DFT results

With r2SCAN, we obtain for Al4GaAs4Sb (Imm2, #44) (+0.75% biaxial strain in the (001) plane) a cell volume per atom of 24 Å³/atom. Calculations on Sc2Ga4AlInO12 (C2) (-2% uniaxial strain along [100]) with r2SCAN yield an a of 9.466 Å, a unit cell dimension b of 9.116 Å, a c-axis length of 5.334 Å, a crystallographic density Dx of 5.133 g cm⁻³, a ⟨dNN⟩ of 1.880 Å and a minimum first-shell distance around Ga of 1.822 Å. Calculations on BaAs2O6 (C2/c, #15) (-1.5% uniaxial strain along [001]) with PBEsol yield a me* of 0.46 m0. Calculations on CsRbNiC2 (P-6m2) with HSE06 yield a calculated minimum direct energy gap of 1.548 eV. Calculations on Sb4SeS2 (R-3m, #166) with rVV10 yield a VRH shear modulus G of 21.30 GPa, an isotropic Young's modulus in the Voigt–Reuss–Hill (VRH) scheme of 54.37 GPa, an elastic stiffness coefficient c11 of 85.03 GPa, an elastic stiffness coefficient c12 of 31.15 GPa, an elastic stiffness coefficient c13 of 27.96 GPa and an elastic stiffness coefficient c33 of 42.82 GPa. Calculations on WCaS4 (I41/a, #88) with HSE06 yield a calculated minimum direct energy gap of 1.742 eV and a median of the energy distribution of optical transitions of 4.819 eV. With PBEsol, we obtain for SnCaC2O6 (R-3, #148) (+3% biaxial strain in the (0001) plane) an energy relative to the unstrained structure of 7.451 meV/atom and a mean in-plane stress σ∥ (positive = tensile) of 3.161 GPa. Calculations on Ni6VTa (Pmm2, #25) (+3.6% biaxial strain in the (010) plane, other dimensions held) with r2SCAN yield an electronic DOS in a window of about ±0.2 eV centered on the Fermi energy of 0.753 states/eV per atom, an energy relative to the unstrained structure of 46.30 meV/atom and a mean in-plane stress σ∥ (positive = tensile) of 16.48 GPa. With SevenNet-l3i5 (machine-learned potential), we obtain for ordered Ba0.75Ca0.25S (Pmma, #51) a ΔEf of -2.1 eV atom⁻¹. Calculations on MgCu4Sn (F-43m) (-0.75% uniaxial strain along [001]) with MACE-MPA-0 (machine-learned potential) yield a cell volume per atom of 15 Å³/atom. With r2SCAN+D3(BJ), we obtain for TeBr4 (I41/amd, #141) a me* of 1.09 m0. With HSE06, we obtain for Ba2BiTaO6 (R-3) a calculated minimum direct energy gap of 3.638 eV and a median of the energy distribution of optical transitions of 8.569 eV. Measurements on Ba2BiTaO6 (R-3) find a band gap of 3.2 eV (film, 40 nm, optical absorption). Calculations on Bi2STeH2 (P-3m1, #164) with r2SCAN yield an electronic DOS in a window of about ±0.2 eV centered on the Fermi energy of 0.048 states/eV per atom. With HSE06, we obtain for Cu3YP2 (P-3m1, #164) a cell volume per atom of 15 Å³/atom. With HSE06+D3, we obtain for C2HgN2O2 (C2/m, #12) a calculated minimum direct energy gap of 4.051 eV and a hole effective mass mh* harmonically averaged over directions of 1.662 m0. Calculations on CsGeSbI6 (P312, #149) with r2SCAN yield a bulk modulus B of 10 GPa.